Calculated properties

- Hg3GeO4 in No. 1: rVV10 (remark: doubtful) lattice parameter b 5.611 Å
- mercury(II) molybdate (HgMoO4) in No. 15: DFT (r2SCAN) lattice parameter b 6.136 Å, length of lattice vector c 5.139 Å, crystallographic density D_x 7.241 g/cm3, mean NN distance 1.845 Å, β (conventional cell) 111.6 degrees, minimum first-shell coordination distance d_min of Mo 1.721 Å; vs experiment: a = 11.282, b = 6.055, c = 5.154 Å (structure determination, on the paper's own axes)